Calculated properties

PBEsol gives ordered Ge₀.₇₅Si₀.₂₅ (R3m) (+1.2% shear deformation between [0001] and [11-20]) a strain-induced change in total energy of 0.469 meV atom⁻¹ and a shear stress τ of 0.567 GPa. rSCAN gives ordered W₀.₂₅Mo₀.₇₅N (C2/m) ((100) plane strained biaxially by +2.4%) an electronic density of states near the Fermi level (within about 0.2 eV) of 0.399 states/eV per atom. MACE-MPA-0+D3(BJ) (machine-learned potential) gives InCuGa₂O₄ (P-6m2) ((10-10) plane strained biaxially by -0.8%) a strain-induced change in total energy of 1.555 meV atom⁻¹ and a mean in-plane stress σ∥ (positive = tensile) of -2.618 GPa. LAK predicts that SrLa2TiO6 (R32) has a reciprocal of the direction-averaged inverse hole effective mass of 3.703 m_e. LDA gives Fe2CoPd (P4/mmm) a net magnetization of 1.91 μB/atom. SevenNet-l3i5+D3(BJ) (machine-learned potential) gives Cu₂SnGeO₆ (R3) a formation energy from the elements of -1.14 eV/atom. PBE+D3(BJ) gives 1T-SnSe2 (P-3m1) (-3% biaxial strain in the (0001) plane) (remark: doubtful) a low-frequency dielectric constant of 19.5. As measured, unstrained SnSe2 (P-3m1) has a static permittivity of 10 (along c, infrared reflectivity). PBE+D3(BJ) gives BiSb5Te6 (P3m1) (-0.5% uniaxial strain along [11-20]) an average volume per atom of 31.4 A^3/atom. PET-OMat-S+D3(BJ) (machine-learned potential) predicts that YSc2Ga3N6 (C2) has an average volume per atom of 11.0 A^3/atom. GFN1-xTB (tight binding) gives ZrW3S8 (Pmm2) (remark: doubtful: it relaxed to a cell whose proportions differ from the given one's by over 8%; without LO-TO splitting) a highest phonon wavenumber at q = 0 (without LO–TO splitting) of 421 cm^-1. HSE06@PBE gives Zn₂SnO₄ (zinc orthostannate) (Pbam) a calculated band gap of 2.74 eV. optB86b-vdW gives ordered In₀.₂₅Ga₀.₇₅Se (P3m1) (under uniaxial strain of +2.4% in the [11-20] direction, other dimensions fixed) a calculated band gap of 0.28 eV. MS2 gives perovskite KMgF3 (Pm-3m) an average volume per atom of 12.8 A^3/atom. In experiments on it, the volume is 12.70 Å³/atom (diffraction). MACE-MPA-0 (machine-learned potential) gives Pt₂CuAl (P4/mmm) an average volume per atom of 14.1 A^3/atom. WC predicts that Hf2TiN3 (P2/m) has an electronic density of states near the Fermi level (within about 0.4 eV) of 0.364 states/eV per atom. PBEsol gives cubic perovskite SrNbO₃ (Pm-3m) (uniaxially strained by +2% along [001]) an electronic density of states near the Fermi level (within about 0.2 eV) of 0.239 states/eV per atom, a strain-induced change in total energy of 4.296 meV atom⁻¹ and a uniaxial stress (tension positive) of 5.583 GPa.